Cr5B3 (I4/mcm), biaxial ε∥ = -1.5%, (001) plane; PET-MAD-S 1.6 (machine-learned potential); volume: 8.8 Å³ per atom; vs expt.: unstrained Cr5B3 (I4/mcm): volume = 9.18 Å³/atom (diffraction)
bismuth orthoniobate (Cmcm); DFT-PBEsol; volume: 17.5 Å³ per atom; vs expt.: BiNbO4 (P-1): volume = 13.55 Å³/atom (diffraction)